{"formula": "Ga2Al3P5", "sg": "R3m", "case": "(11-20) surface, 7.7 Å film", "xc": "TPSS", "EA [eV]": 4.23}
{"formula": "FeCoGaSi (iron cobalt gallium silicide)", "sg": "F4̄3m", "case": "neutral gallium vacancy, 32-atom supercell, referenced to the pure elements", "xc": "DFT (LDA)", "remark": "doubtful: it includes the strain energy of another functional's geometry", "ΔEf [eV]": 0.97}
{"formula": "In₃PAs₂", "sg": "Imm2", "case": "(100) surface, 8.5 Å thin film", "measured": "bulk In3PAs2 (alloy, F-43m): band gap = 0.7 eV (0 K, transmission edge and photoluminescence)", "xc": "hybrid DFT (HSE06)", "calculated band gap [eV]": 1.67}
{"formula": "Mn₂FePt₂Ni₇ intermetallic", "sg": "Cmmm", "case": "neutral nickel vacancy (next to 2 Fe, 2 Mn and 8 Ni), 24-atom supercell, referenced to the pure elements", "xc": "PET-OMat-S (machine-learned potential)", "ΔEf [eV]": 1.84}
{"formula": "ordered Ge₀.₇₅Si₀.₂₅", "sg": "I4̄2d", "case": "(110) surface, H-terminated 15.9 Å slab", "xc": "r²SCAN+D3(BJ)", "VBM depth below vacuum [eV]": 4.43}
{"formula": "FeGeOSe", "sg": "Pca21", "case": "sheet, 1 layer", "xc": "BEEF-vdW", "remark": "not the ground state", "cleavage energy [J/m²]": 0.23}
{"formula": "Cd₄ZnHgSe₅Te", "sg": "Cm", "xc": "DFT (r2SCAN)", "hole conductivity effective mass (directional harmonic mean) [m_e]": 0.215, "energy of mixing ΔE_mix (reference states: Cd₄Zn₂Se₅Te and Cd₄Hg₂Se₅Te, both in space group Cm) [meV atom⁻¹]": 4.898}
{"formula": "AgCuSnTe₃ (silver copper tin telluride)", "sg": "P2₁/m", "case": "(010) surface, 4.3 Å thin film", "xc": "hybrid DFT (HSE06)", "remark": "doubtful: this k-mesh is coarse for a metal", "VBM depth below vacuum [eV]": 4.82}
{"formula": "AlGaSiO₅", "sg": "Cmc2₁", "xc": "vdW-DF-cx", "remark": "doubtful: it includes the strain energy of another functional's geometry", "ΔHf [eV per atom]": -2.64}
{"formula": "ScZr₄Co₅ intermetallic", "sg": "P4/mmm", "case": "(101) surface, 9.2 Å thin film", "xc": "DFT (r2SCAN)", "work function [eV]": 3.66}
{"formula": "Au₂Ag₃Cu₂ intermetallic", "sg": "Cmmm", "xc": "EAM (force field)", "remark": "without LO-TO splitting", "highest phonon wavenumber at q = 0 (without LO–TO splitting) [1/cm]": 241}
{"formula": "Hf3V2S10", "sg": "C2/m", "xc": "r²SCAN+D3(BJ)", "magnetization M [μB per atom]": 0.13}